DFT results

At the PBEsol level, VWO5 [I4mm] (on the lattice of IrWO5) shows a theoretical band gap of 0.00 eV.
According to HSE03, cubic Sr₂ZnMoO₆ (-1% strain applied along the [001] axis) has a theoretical band gap of 3.14 eV. Experimentally, unstrained Sr2ZnMoO6 (I4/m) has a band gap of 2.7 eV (powder, diffuse reflectance).
At the HSE06@PBE level, Cd₂SnZnO₄ [#25] shows a theoretical band gap of 1.38 eV.
At the PBEsol+D3(BJ) level, HgO [P3221] (-1.5% biaxial strain in the (0001) plane) shows a theoretical band gap of 1.12 eV. Experiment gives unstrained HgO (montroydite, Pnma) a band gap of 1.9 eV.
At the PBE0@PBE level, ordered MoSe₁.₅Te₀.₅ [#156] ((0001) biaxial strain, ε∥ = +1%, ε⊥ = 0) shows a theoretical band gap of 1.64 eV. Experiment gives MoSe1.5Te0.5 (alloy, P63/mmc) an optical gap of 1.42 eV (1 layer, photoluminescence peak).
According to HSE06@PBE, an isolated sheet of NbWReS₆ (remark: doubtful: the step to a band edge, which was taken from another method's bands, may not hold here) has a theoretical band gap of 1.87 eV.
According to r2SCAN, Mn2OTe [P3m1] has a theoretical band gap of 0.00 eV.
According to HSE06@PBE, germanium telluride (GeTe) [#194] (same cell size and shape as SnTe) has a theoretical band gap of 1.09 eV. In experiments on unstrained GeTe (R3m), the optical gap is 0.8 eV (crystalline, approximate absorption edge, probably Burstein-shifted above the true gap).
According to r2SCAN, LiCrRu₂ [#225] has a theoretical band gap of 0.00 eV.
According to r²SCAN+rVV10, NbReS₂Te₂ [#31] (-1.2% (001) biaxial strain) has a theoretical band gap of 0.00 eV.
At the MS2 level, In₂GaAl₃N₆ [#8] (+2.4% strain applied along the [100] axis) shows a theoretical band gap of 1.51 eV.
At the r2SCAN level, YSc₄N₅ [#87] (-2% (110) biaxial strain) shows a theoretical band gap of 0.29 eV.
At the HSE06@PBE level, low quartz (silica) (-2% (0001) biaxial strain) shows a theoretical band gap of 7.80 eV. Experimentally, unstrained SiO2 (α-quartz, P3121) has a band gap of 8.9 eV.
According to PBE, TeSO₆ [#148] (external pressure of 4.5 GPa) has a theoretical band gap of 1.57 eV.
According to HSE06@PBE, InGa₂AlAs₄ [#115] (-1.2% strain applied along the [100] axis) has a theoretical band gap of 1.14 eV.
At the GW (G0W0 from PBE) level, lead metastannate (PbSnO₃) [#221] (same cell size and shape as PbTiO₃) shows a theoretical band gap of 3.98 eV. In the lab, unstrained PbSnO3 (Fd-3m) shows a band gap of 2.8 eV (powder, UV-vis diffuse reflectance).
According to PBE0@PBE, ordered AlAs₀.₅P₀.₅ [#115] (+3% strain applied along the [001] axis) has a theoretical band gap of 2.38 eV.
At the PBE0@PBE level, InB2N3 [Amm2] shows a theoretical band gap of 2.17 eV.
At the PBE level, YZrFe₄ [#216] shows a theoretical band gap of 0.00 eV.
At the HSE06 level, HgZn3S2Se2 [P3m1] shows a theoretical band gap of 1.84 eV.
According to rev-vdW-DF2, WMo3S3Te5 [Pm] (+1.6% biaxial strain in the (001) plane, other dimensions held) has a theoretical band gap of 0.50 eV.
According to PBE0, rocksalt lithium chloride (+1% (110) biaxial strain) has a theoretical band gap of 8.57 eV. In the lab, unstrained LiCl (rock salt, Fm-3m) shows a band gap of 9.4 eV (mostly low-temperature values).
At the HSE06@PBE level, monoclinic tungsten trioxide [#14] (+1.6% [001] uniaxial strain, lateral dimensions fixed) (remark: doubtful: a control may not isolate what it is meant to, or may not be quite as described) shows a theoretical band gap of 2.74 eV. Experimentally, unstrained WO3 (P21/c) has a band gap of 2.76 eV.
According to PBEsol, Ga₂B₃N₃As₂ [#8] (external pressure of 2 GPa) has a theoretical band gap of 0.39 eV.
At the PBE+rVV10L level, cubic lead scandium niobate shows a theoretical band gap of 2.57 eV. Experimentally, Pb2ScNbO6 (alloy, Pm-3m) has a band gap of 3.2 eV (optical absorption edge).
According to HSE06@PBE, CaSO4 [F-43m] (-0.5% uniaxial strain along [001]) has a theoretical band gap of 6.68 eV.
According to PBE+U, NaBaTiBiO6 [F-43m] (at 12 GPa) has a theoretical band gap of 1.16 eV.
According to LAK, Ga₂SSe₂ [#156] (external pressure of 3 GPa) has a theoretical band gap of 0.00 eV.
At the GW (G0W0 from PBE) level, magnesium bromide (MgBr₂) [#164] (same cell size and shape as MgCl₂) shows a theoretical band gap of 6.90 eV.
According to LDA, GeBi₄Te₇ [#164] has a theoretical band gap of 0.34 eV. As measured, it has a band gap of 0.21 eV (powder, temperature dependence of resistivity in the intrinsic region).
According to LAK, Ba₂CaTi₃O₉ [#123] has a theoretical band gap of 2.30 eV.
According to B3LYP, Ga₂InAl₂N₅ [#160] has a theoretical band gap of 3.06 eV.